Simulation summary

AM05 gives antifluorite Rb2Se (Fm-3m) an electron band mass of 0.32 mₑ.
DFT (PBE) gives calcite calcium carbonate an electron band mass of 1.81 mₑ.
DFT (LDA) gives cubic boron arsenide (-1.2% (001) biaxial strain) an electron band mass of 0.29 mₑ.
DFT (PBEsol) predicts that sodium thallium sulfide (NaTlS2) (#166) has an electron band mass of 0.39 mₑ.
GFN1-xTB (tight binding) predicts that 3C-silicon carbide (+1% (001) biaxial strain) (remark: doubtful: the result may have an error that comes from the set-up or the analysis) has an electron band mass of 0.44 mₑ. In experiments on unstrained SiC (3C, F-43m), the electron mass is 0.32 m_e (conductivity).
AM05 predicts that zinc-blende ZnS has an electron band mass of 0.17 mₑ. Experimentally, ZnS (F-43m) has an electron mass of 0.34 m_e (zincblende, average mass at zone centre).
mBJ predicts that w-boron nitride (#186) (+1.6% (11-20) biaxial strain) has an electron band mass of 0.44 mₑ.
DFT (r2SCAN) predicts that rock-salt magnesium selenide (#225) (+1.5% uniaxial strain parallel to [110]) has an electron band mass of 0.30 mₑ.
DFT (PBE) predicts that YGaN2 (P-4m2) (+0.75% biaxial strain in the (110) plane) has an electron band mass of 0.22 mₑ.
DFT (r2SCAN) predicts that RbLiSe (P4/nmm) has an electron band mass of 0.29 mₑ.
mBJ predicts that indium yttrium aluminum nitride (InYAl2N4) (#82) has an electron band mass of 0.32 mₑ.
mBJ predicts that zirconia (#137) (+3% uniaxial deformation along [110], cell otherwise fixed) has an electron band mass of 0.96 mₑ.
DFT (r2SCAN) predicts that β-cristobalite silica (#122) (+1% uniaxial strain parallel to [001]) has an electron band mass of 0.54 mₑ. Experiment gives SiO2 (amorphous) an electron mass of 0.5 m_e (film, tunnelling effective mass, thermally grown thin oxide, Fowler-Nordheim tunnelling).
RPBE predicts that GaBPSb (P3m1) has an electron band mass of 0.39 mₑ.
DFT (LDA) gives magnesium zinc selenide (MgZnSe2) (#156) (+1% (0001) biaxial strain) an electron band mass of 0.12 mₑ.
PBEsol+D3 gives cubic antiperovskite potassium auride oxide (-1.5% (001) biaxial strain) (remark: doubtful) an electron band mass of 0.29 mₑ.
DFT (PBEsol) gives Al4As3P (#215) an electron band mass of 0.30 mₑ.
DFT (r2SCAN) predicts that strontium zinc nitride (Sr2ZnN2) (#139) has an electron band mass of 0.36 mₑ.
DFT (PBEsol) predicts that antifluorite lithium sulfide (-2.4% (111) biaxial strain) has an electron band mass of 0.39 mₑ.
DFT (PBEsol) gives hexagonal lithium peroxide (#194) an electron band mass of 0.90 mₑ.
DFT (r2SCAN) gives NaCl-type barium sulfide an electron band mass of 0.43 mₑ.
DFT (r2SCAN) predicts that Cs2SnBr5Cl (#107) has an electron band mass of 0.44 mₑ.
DFT (r2SCAN) predicts that potassium azide (#166) has an electron band mass of 1.05 mₑ.
DFT (PBEsol) gives Li4HI3 (#221) an electron band mass of 0.50 mₑ.
DFT (LDA) gives CaMg2Bi2 (P-3m1) (remark: doubtful) an electron band mass of 0.27 mₑ.
PBE+D3 gives B2AsSb (#160) an electron band mass of 0.30 mₑ.
DFT (PBEsol) predicts that layered LiCoO2 (R-3m) (-1% biaxial strain in the (10-10) plane) (remark: doubtful) has an electron band mass of 1.53 mₑ.
DFT (PBEsol) predicts that lead cadmium sulfide (Pb2CdS3) (#164) (remark: doubtful) has an electron band mass of 0.26 mₑ.
PBE+SOC predicts that B1 rubidium bromide has an electron band mass of 0.37 mₑ.
GFN1-xTB (tight binding) predicts that B8P7N (P3m1) (remark: doubtful) has an electron band mass of 1.32 mₑ.
rSCAN gives zinc-blende CdSe (F-43m) (+2.4% biaxial strain in the (111) plane) an electron band mass of 0.09 mₑ. Experiment gives CdSe (F-43m) an electron mass of 0.119 m_e (film, doped, 10.5 nm, 4.2 K, cyclotron resonance).
mBJ gives lithium oxide (#225) (+2% (001) biaxial strain) an electron band mass of 0.78 mₑ.